PBEsol predicts that the (110) surface of MnIrCoAl [F-43m] (10.3 Å film) has an electronic density of states near the Fermi level (within about 0.2 eV) of 0.854 states/eV per atom, a near-EF spin polarization of 35.79 % and a maximum site-projected spin moment of 3.277 μB. HSE06 predicts that a film, in (112̄0) orientation, of Ni₃GeSi (thickness ≈ 8 Å, indices referred to the ordered cell, Ti substituted for the outermost Ge) has a computed bandgap of 0.00 eV. r2SCAN predicts that AlScCu₂S₂Se₂ [C2, #5] has a direction-averaged hole mass mh (harmonic mean) of 1.101 m_0. LAK gives a neutral C interstitial in Ti₃TaC₄ [Pm3̄m, #221] (32-atom simulation cell) an electronic density of states near the Fermi level (within about 0.4 eV) of 0.236 states/eV per atom. LDA gives ordered W₀.₈Mo₀.₂S₁.₂Te₀.₈ [Cm, #8] a direction-averaged hole mass mh (harmonic mean) of 1.019 m_0. HSE06 gives As substituting for Zn in ZnWO4 [P2/c] (1 in 4) a computed largest Eg near the Fermi energy of 2.313 eV, a computed electronic gap between occupied and empty levels of 0.851 eV, a total magnetization of the cell of 1 μB and a maximum site-projected spin moment of 0.431 μB. HSE12s gives Pt₂Si₃ [P6₃/mmc, #194] an electronic density of states near the Fermi level (within about 0.4 eV) of 0.218 states/eV per atom. r2SCAN gives the (11-20) surface of Y4N3 [R-3m] (6.9 Å film) a mean nearest-neighbour distance of 2.227 Å, a z_max − z_min of the slab's atomic positions of 5.480 Å and a minimum interatomic distance of 2.152 Å. PBEsol gives Co₅Fe(010) surface [Cmmm, #65] (21.0 Å thin film) a magnetization M of 1.80 μ_B/atom. LDA (VWN) predicts that Al₂Mg₂S₂Se₃ [P3̄m1, #164] has an electron band mass of 0.19 m_0. PBEsol predicts that a Hf-for-Pb substitution in tetragonal TiPbO₃ [P4mm, #99] (1 of 8 replaced) has an energy of substitution of -2.58 eV. r²SCAN+rVV10+SOC gives a Mg-for-In substitution (site 2 of 2) in AlGa₂In₃As₆ [P2, #3] (1 of 6 replaced) (remark: doubtful: it includes the strain energy of another functional's geometry) an energy of substitution of 0.17 eV. r2SCAN gives Co₃Fe₂Mn₂(001) surface [I4/mmm, #139] (9.9 Å thin film) a mean nearest-neighbour distance of 2.474 Å, a z_max − z_min of the slab's atomic positions of 8.930 Å and a minimum interatomic distance of 2.434 Å. HSE06 predicts that a neutral Si-on-Mn antisite (site 1 of 3) in Mn5Co6Si [Immm] (24-atom cell) has an electronic density of states near the Fermi level (within about 0.4 eV) of 0.321 states/eV per atom, a near-EF spin polarization of -4.37 %, a total magnetization of the cell of 47.37 μB and a maximum site-projected spin moment of 3.639 μB. HSEsol gives Sc2S2BrI [Pmm2] a computed smallest direct gap of 2.756 eV. PBEsol predicts that LaB₇C [P6̄m2, #187] has a heat of formation of 0.45 eV per atom. PBEsol predicts that the (100) surface of MnCo [Pmma] (5.8 Å film) (remark: doubtful) has a magnetization M of 0.21 μ_B/atom. r2SCAN gives a neutral Cu vacancy defect in CuPt₄Nb₅ [P4/mmm, #123] (40-atom simulation cell) (remark: doubtful) an electronic density of states near the Fermi level (within about 0.4 eV) of 0.741 states/eV per atom. HSE06 predicts that SrTe(101̄0) surface [P6₃/mmc, #194] (11.9 Å thin film) has an electron affinity χ of 3.02 eV. Experiment gives SrTe (Fm-3m) an electron affinity of 2.4 eV (temperature dependence of conductivity and thermionic emission). HSE06 predicts that a Zn-for-Ag substitution in delafossite AlAgO₂ [R3̄m, #166] (1 of 7 replaced) has a computed largest Eg near the Fermi energy of 1.787 eV and a computed electronic gap between occupied and empty levels of 0.000 eV. In the lab, undoped AlAgO2 (3-layer polytype, R-3m) shows a band gap of 3.2 eV (powder, diffuse reflectance). MACE-MPA-0 (machine-learned potential) predicts that AlIr₃NbSi [I4/mmm, #139] has a vt (polycrystal) of 2.864 km s⁻¹ and a Debye temperature ΘD from the average sound velocity of 394.4 K. r²SCAN+D3(BJ) gives Al₂La₄O [I4/mmm, #139] an electronic density of states near the Fermi level (within about 0.4 eV) of 0.821 states/eV per atom. PET-OMat-S (machine-learned potential) gives AlRuMnTi [F4̄3m, #216] a polycrystalline longitudinal sound velocity of 6.532 km s⁻¹, a vt (polycrystal) of 3.582 km s⁻¹ and a Debye temperature ΘD from the average sound velocity of 496.6 K. LDA gives Al₂BPAs₂(112̄0) surface [P3m1, #156] (7.5 Å thin film) a VBM depth below vacuum of 5.38 eV.